We ran r2SCAN+U, scaled to measurement on Sr$_{2}$CaF$_{6}$ in I4/mmm and found that its photoluminescence (PL) emission energy of divalent manganese from r2SCAN with a Hubbard U correction is 2.39 eV.

We ran HSE06 on Ti$_{3}$B$_{16}$O$_{6}$N$_{16}$ in P-3 and found that its computed minimum vertical gap between the valence and conduction bands is 2.14 eV.

We ran r²SCAN on HfRu(CN)$_{6}$ in Fm-3m and found that its average volume per atom is 21.5 Å³ per atom.

We ran r²SCAN on Zr$_{4}$GaC$_{3}$ in P6$_{3}$/mmc and found that its E$_{form}$ is -0.94 eV per atom.

When Bi$_{2}$Sb$_{3}$Te$_{5}$ in Pm is calculated with r2SCAN+U+rVV10, the average volume per atom is 32.9 Å³ per atom.

When MnCo2 in I4/mmm is calculated with r²SCAN, the incompressibility is 179 GPa.

When Ca8Au3Si12 in Amm2 is calculated with r²SCAN, the E$_{form}$ is -0.62 eV per atom.

We ran r²SCAN on Hf$_{4}$ZnC$_{3}$Br in P2$_{1}$/m and found that its ρ$_{calc}$ is 10.63 g/cm3, its E$_{coh}$ is 6.63 eV per atom and its total DOS at the Fermi energy is 0.20 per eV per atom.

We ran r2SCAN+rVV10 on BaLa$_{2}$GeSe$_{2}$ in Cmcm and found that its ρ$_{calc}$ is 5.90 g/cm3, its energy relative to competing phases is 94 meV atom⁻¹, its E$_{coh}$ is 5.19 eV per atom and its total DOS at the Fermi energy is 0.30 per eV per atom.

We ran r2SCANh on NbWO$_{4}$ in Pbcn and found that its average volume per atom is 11.2 Å³ per atom.

When MgZr$_{2}$MoN$_{4}$ in I-4m2 is calculated with PBEsol, the shear modulus is 159 GPa and the Young's modulus is 397 GPa.

In the lab, Sr3GeO (Pnma) shows a volume of 25.73 Å³/atom (diffraction). When Sr3GeO in P63/mmc is calculated with r2SCAN+rVV10, the average volume per atom is 25.5 Å³ per atom.

We ran derived from HSE06, and from the study of a defect (r2SCAN, against HSE06's band edges) on B$_\text{Si}$ in BaGeSi$_{5}$N$_{8}$ in Pmn2$_{1}$ and found that its energy separation between the dopant's acceptor level and the closer band edge is 1.63 eV.

When LiCa$_{7}$V$_{4}$O$_{12}$ in P3m1 is calculated with HSE06 (remark: without LO-TO splitting), the maximum zone-center phonon frequency (no LO-TO splitting) is 545 cm-1.

We ran r²SCAN on YbNiP in P6$_{3}$/mmc and found that its E$_{form}$ is -1.18 eV per atom.

When La$_{5}$Ge$_{4}$ in Pnma is calculated with r²SCAN, the E$_{form}$ is -0.95 eV per atom.

We ran r²SCAN on Ti$_{9}$Si$_{2}$C$_{8}$ in P-3m1 and found that its net spin moment is 0.00 μB per atom.

When HfZrO4 in P21 is calculated with HSE06, the computed minimum vertical gap between the valence and conduction bands is 5.41 eV and the computed band gap including spin-orbit coupling is 5.34 eV.

When Y$_{4}$O$_{4}$TeF$_{2}$ in R-3m is calculated with r²SCAN, the ρ$_{calc}$ is 5.61 g/cm3, the energy relative to competing phases is 45 meV atom⁻¹ and the E$_{coh}$ is 6.63 eV per atom.

When RhPdGa in Pnma is calculated with r²SCAN, the incompressibility is 194 GPa.

When Zr$_{2}$Ni$_{3}$Si in P6$_{3}$/mmc is calculated with r²SCAN, the mean E$_{vac}$ for a set of vacancies is 1.47 eV.

We ran r²SCAN on He$_\text{i}$ in KSc$_{6}$Hf$_{2}$N$_{9}$ in P-3m1 and found that its change in the cell's net magnetic moment due to a single helium interstitial is 0.00 μ_B.

When Pd$_{27}$Te$_{5}$ in F-43m is calculated with r²SCAN, the average volume per atom is 16.1 Å³ per atom.

When V$_{6}$CN in C2 is calculated with r²SCAN, the average volume per atom is 11.4 Å³ per atom.